Compound  Space group  Case  observed  Method  Remark  V/N [Å3/atom]
Ta₃SiC  Cmcm, orthorhombic  -  -  PET-OMAD-S (machine-learned potential)  -  14.0
Hg₂SnGeP₄  I4̄, tetragonal  -  -  HSE03  -  23.9
Sc₂CoNiZn₂  C2/m, monoclinic  -  -  DFT (PBEsol)  -  14.4
C₂₀H₈N₂S₄  P2₁, monoclinic  at 4.5 gigapascals  C20H8N2S4 (P21) at ambient pressure: volume 12.16 Å³/atom (298 K, diffraction)  r²SCAN+D3(BJ)  -  9.9
MgZrF₆  P4/mmm, tetragonal  under biaxial strain of +2.4% in the (001) plane  -  DFT (PBEsol)  -  17.4
Cr₃C₂  Cmcm, orthorhombic  uniaxial strain ∥ [010]: +1.2%  unstrained Cr3C2 (Pnma): volume 8.98 Å³/atom (diffraction)  DFT (PBEsol)  -  8.7
α-Mg₂C₃  -  under biaxial strain of +2% in the (001) plane  -  PET-OMat-S (machine-learned potential)  -  13.2
Sn₂PtS₃Se₃  P3m1, trigonal  -  -  HSE06+D3  -  23.2
TaAl₃  Fm3̄m, cubic  -  TaAl3 (I4/mmm): volume 15.75 Å³/atom (293 K, diffraction)  HISS  -  16.1
In₃Ga₂As₂Sb₃  C2, monoclinic  -  -  r2SCAN meta-GGA  -  29.8
Ru  R3̄m, rhombohedral  -  Ru (P63/mmc): volume 13.55 Å³/atom (diffraction)  DFT (PBEsol)  -  13.4
BaMn₂Sn₂  I4/mmm, tetragonal  -  -  r2SCAN meta-GGA  -  26.6
Zn₈SeTe₇  Fmm2, orthorhombic  -  -  r2SCAN meta-GGA  -  27.8
Nb₈Co₂PdSb₄  I4̄2m, tetragonal  -  -  DFT (PBE)  -  18.4
InGa₄P₂Sb₃  Imm2, orthorhombic  -  -  DFT (PBEsol)  -  25.8
HfSnPtSe₆  R3, rhombohedral  at 1 gigapascals  -  rev-vdW-DF2  -  23.9
YCu2AlIn  I4mm  at 5 GPa  -  SevenNet-0 (machine-learned potential)  -  17.6
Ta₁₂CoRh₃  Fm3̄, cubic  -  -  r2SCAN meta-GGA  -  16.8
YTiF6  Fm-3m  +0.5% biaxial strain in the (110) plane  -  PET-OMat-S (machine-learned potential)  -  18.2
Ag3Cu3Pt  Cmcm  +0.5% biaxial strain in the (100) plane  -  DFT (PBEsol)  -  14.2
Ti₂MnPt₂CoAl₂  C222, orthorhombic  ordered, space group P4̄m2  -  r2SCAN meta-GGA  doubtful  13.8
CoNiPd₂  P6̄m2, hexagonal  -  -  HSE06 hybrid DFT  -  14.0
TaSn₂SSe₅  P3m1, trigonal  under biaxial strain of -0.75% in the (0001) plane  -  r²SCAN+D3(BJ)  -  24.0
Cd₆Au  R3̄, rhombohedral  -  -  r2SCAN meta-GGA  -  21.4